First-principles data

Hg3 S1 Te3 Zn1 (space group #160), -1.2% biaxial strain in the (11-20) plane | DFT-LDA | elastic strain energy: 2.008 meV atom⁻¹ | average in-plane normal stress (+ tensile, − compressive): -0.885 GPa
Ga4 S2 Se3 (space group #12) | DFT-LDA (remark: doubtful: it includes the strain energy of another functional's geometry) | formation energy per atom: -0.52 eV per atom
Ba2 La1 S3 (space group #164) | RPA@r²SCAN | formation energy per atom: -2.41 eV per atom
Ag2 Ti1 Zn1 (space group #139) | r2SCAN meta-GGA | formation energy per atom: 0.02 eV per atom
Au2 In1 Sb1 (space group #166) | MS0 | formation energy per atom: -0.17 eV per atom
Ba1 Ga2 In2 (space group #139) | OFR2 | DOS within ~0.2 eV of EF: 0.222 states/eV per atom
CaGeIn4S8 (space group R3m) | SevenNet-0 (machine-learned potential) | average volume per atom: 25.0 A^3/atom
Al2 Cu1 Pd1 Ti2 (space group #12), on the lattice of Zr2CuPdAl2 | DFT (PBEsol) (remark: without LO-TO splitting) | maximum zone-center phonon frequency (no LO-TO splitting): 424 cm-1
Pd2 Ta5 (space group #139), +1.6% biaxial strain in the (001) plane | r2SCAN meta-GGA | frequency of the lowest Γ-point optical mode (negative values denote imaginary frequencies): 63.97 cm-1
Cu3N (space group Pm-3m), +1.5% uniaxial strain along [111] | MACE-MPA-0 (machine-learned potential) | average volume per atom: 13.9 A^3/atom; vs lab value: unstrained Cu3N (Pm-3m): volume 13.87 Å³/atom (diffraction)
Mo2SiGe3 (space group Amm2) | PET-MAD-S 1.6 (machine-learned potential) (remark: without LO-TO splitting) | maximum zone-center phonon frequency (no LO-TO splitting): 319 cm-1
YZn2Ge (space group P4/mmm), +0.8% biaxial strain in the (001) plane | r2SCAN meta-GGA | DOS within ~0.2 eV of EF: 0.268 states/eV per atom | average Fermi velocity: 9.657 10⁵ m/s | elastic strain energy: 1.382 meV atom⁻¹ | average in-plane normal stress (+ tensile, − compressive): 1.519 GPa
Hf1 Pt1 S6 Sn1 (space group #156) | optB88-vdW | formation energy per atom: -0.97 eV per atom
α-SnS (space group #62), -1.5% uniaxial strain along [010] | DFT (PBEsol) (remark: without LO-TO splitting) | maximum zone-center phonon frequency (no LO-TO splitting): 275 cm-1
Al1 In1 Mg1 Te4 (space group #82), +1% uniaxial strain along [100] | r2SCAN meta-GGA | frequency of the lowest Γ-point optical mode (negative values denote imaginary frequencies): 56.10 cm-1 | average ε∞: 6.891 | long-wavelength refractive index n∞ averaged over polarisation directions: 2.625
Ga1 N3 Sc2 (space group #139), at 9 GPa | HSE06 hybrid DFT | average volume per atom: 10.4 A^3/atom
Al3 Cu1 P2 Se2 (space group #115), -1% biaxial strain in the (001) plane | r2SCAN meta-GGA | calculated smallest valence-to-conduction band gap at the same k-point: 1.247 eV
Al1 N2 Sc1 (space group #166), at 5 GPa | r2SCAN meta-GGA | frequency of the lowest Γ-point optical mode (negative values denote imaginary frequencies): 234.7 cm-1 | lattice thermal conductivity at 300 K, averaged over x, y and z: 33.19 W/(m K) | basal-plane (⊥ c) lattice thermal conductivity at T = 300 K: 32.85 W/(m K) | c-axis phonon thermal conductivity κph at T = 300 K: 33.87 W/(m K) | directionally averaged lattice thermal conductivity at 300 K without isotope scattering: 33.20 W/(m K)
Ge2 S1 Se1 Sn2 Te2 (space group #6) | PBE0 | calculated band-gap energy: 1.23 eV
Al2 In3 P4 Sb1 (space group #44), +0.8% uniaxial strain along [100] | SevenNet-0 (machine-learned potential) | frequency of the lowest Γ-point optical mode (negative values denote imaginary frequencies): 44.75 cm-1
Al2 Cd1 La1 Pt2 (space group #164) | DFT (PBEsol) | DOS within ~0.2 eV of EF: 0.513 states/eV per atom | shear modulus (VRH average): 40.10 GPa | polycrystalline Young's modulus (Hill): 107.2 GPa | elastic stiffness constant C11: 199.7 GPa | elastic stiffness constant C12: 96.64 GPa | elastic stiffness constant C13: 79.16 GPa
CuGaGe (space group P4/nmm) | r2SCAN meta-GGA | average volume per atom: 16.4 A^3/atom
K2 Pt1 Se2 (space group #71) | AM05 | average volume per atom: 27.2 A^3/atom
Hf2 Pt1 S6 (space group #164), +2% uniaxial strain along [11-20] | r²SCAN50+SOC | calculated band-gap energy: 3.87 eV